Simulation summary

Formula; Space group; Case; Functional; Remark; Result; experiment
hexagonal FeSc₆As₂; P6̄2m; -; r2SCAN meta-GGA; -; net magnetization 0.1 μ_B/atom; -
orthorhombic TaZr₃Si₂; Fmm2; (111) face; RPBE; -; "H adsorption energy (RPBE) -0.94 eV; ΔE_OH* (RPBE) -1.748 eV; E_ads(H) − E_ads(OH) (RPBE) 0.81 eV"; -
monoclinic CdTl₂Cl₈; C2/m; -; HSE06 hybrid DFT; -; "computed minimum direct band gap 3.09 eV; computed SOC-corrected band gap 3.05 eV"; -
matlockite-type barium fluoroiodide; -; (001) face; r2SCAN meta-GGA; -; E_surf 0.1 J/m²; -
rhombohedral Zr₂ScN₂; R3̄m; (011̄5) face; r2SCAN meta-GGA; on (01−15), nearest to Zr; "ΔE‡_diss(NH₃*, r²SCAN) 0.55 eV; ETS for NH₃ dissociation in r2SCAN -0.258 eV; r2SCAN dissociative adsorption energy of NH₃ (adjacent fragments) -3.32 eV"; -
wurtzite-stannite SnHgAg₂Se₄; -; -; r²SCAN+rVV10; -; "mass per unit volume 6.40 g/cm³; energy above the lowest-energy combination of other phases 14 meV atom⁻¹; E_coh 2.93 eV per atom; DOS at the Fermi level 0.00 per eV per atom"; density = 6.523 g/cm³ (orthorhombic, calculated from X-ray cell)
1T-molybdenum disulphide; -; (101̄3) face; rev-vdW-DF2; perhaps lowered by a distortion; E_surf 0.3 J/m²; -
CuPt-ordered In₂SbAs; -; -; r²SCAN+rVV10; -; net magnetization 0.0 μ_B/atom; -
Y2Te2Se; R-3m; -; HSE06 hybrid DFT; -; computed minimum direct band gap 2.02 eV; -
orthorhombic Ru₂W; Cmcm; V_W×, W-rich; r2SCAN meta-GGA; -; ΔEf 2.6 eV; -
rhombohedral Zn₁₆AuSc₂; R3m; -; r2SCAN meta-GGA; -; net magnetization 0.0 μ_B/atom; -
rhombohedral arsenic; R3̄m; no spin; r2SCAN meta-GGA; -; cell volume per atom 29 Å³ per atom; As (Cmce): volume = 22.43 Å³/atom (diffraction)
tetragonal Ag₃Ti; P4/nmm; -; r2SCAN meta-GGA; -; net magnetization 0.0 μ_B/atom; -
monoclinic Ir₇Cr₃; C2/m; (311̄) face; r2SCAN meta-GGA; -; E_surf 3.0 J/m²; -
rhombohedral HoPr₃O₆; R3̄; (213̄4) face; r2SCAN meta-GGA; 4f levels left out; ionization potential (IP) 4.3 eV; -
trigonal GaBiTeO₆; P312; -; r2SCAN meta-GGA; -; "modulus of rigidity (G) 68 GPa; Young's modulus E 178 GPa"; -
Cs2Au2SnS4; Fddd; -; r²SCAN+rVV10; -; "mass per unit volume 5.66 g/cm³; energy above the lowest-energy combination of other phases -35 meV atom⁻¹; E_coh 3.61 eV per atom"; -
Ruddlesden-Popper Al₂Ho₂SrO₇; -; -; r2SCAN meta-GGA; -; cell volume per atom 11 Å³ per atom; -
rhombohedral Cu₁₅Ni₂Sr₂; R3̄m; Hᵢ; r2SCAN meta-GGA; -; "H–host binding energy for a single guest atom 0.10 eV; ΔV on adding one H atom 1.4 Å3; H-induced change in net cell magnetic moment (one atom added) 0.00 μB"; -
D019 PtCo₃; P6₃/mmc; (0001) face; RPBE; on (0001), C next to Co, O to Co and Pt; final-state energy EFS for CO₂ dissociation (adjacent fragments, RPBE) 0.43 eV; -
orthorhombic MoCu₂O₄; Fddd; Ta_Mo; the study of a defect in HSE06 (with r²SCAN's lattice and size correction); -; "defect acceptor ionization energy EA − EV calculated with HSE06 0.56 eV; deepest defect level from the nearest band edge (HSE06) 0.56 eV"; -
wolframite-type scandium tantalate; P2/c; -; derived from HSE06, and from the study of self-trapping (r²SCAN, with the carrier's self-interaction removed), with any spin-orbit correction; -; computed band gap (including any spin-orbit correction) minus the self-trapped electron level depth 4.61 eV; -
orthorhombic ZnK₂Se₂; Ibam; -; DD-r²SCANH with spin-orbit coupling; -; difference between the lowest direct and fundamental band gaps (E_dir − Eg) in DD-r2SCANH 0.00 eV; -
Nb2Te; C2/m; -; r²SCAN+rVV10; -; E_form -0.3 eV per atom; -
MnCoP2; Pmn21; -; r2SCAN meta-GGA; -; "mass per unit volume 6.26 g/cm³; E_coh 4.20 eV per atom; DOS at the Fermi level 0.616 per eV per atom"; -
MgSnF4; C2; -; rev-vdW-DF2; -; E_form -3.0 eV per atom; -
BGO (bismuth germanate); -; -; G0W0 from r²SCAN (with r²SCAN's spin-orbit coupling added); -; "computed min. direct gap (G0W0, incl. SOC) 5.22 eV; computed minimum direct gap minus fundamental gap from G0W0 with spin-orbit coupling 0.05 eV"; -
Y4N2Te2S; C2/m; (11-1) surface; r²SCAN+rVV10; -; E_surf 0.9 J/m²; -
hexagonal dipotassium carbonate; P6₃/mmc; -; r2SCAN meta-GGA; -; E_form -1.9 eV per atom; K2CO3 (P21/c): formation enthalpy = -1150.2 kJ/mol, or -1.9868 eV/atom (powder, 298.15 K, solution calorimetry)
orthorhombic VY₃O₆; Cmc2₁; -; r2SCAN meta-GGA; -; computed band gap Eg 1.2 eV; -
triclinic FeBi₈Sb₃S₁₆Br₄; P1̄; -; r²SCAN+rVV10; -; E_form -0.5 eV per atom; -
monoclinic TaTeCl₉; C2/c; vanadium-for-tellurium substitution; the study of a defect (r²SCAN+rVV10, against HSE06's band edges); -; defect formation energy for a midgap Fermi level, minimized over the allowed atomic chemical potentials 0.92 eV; -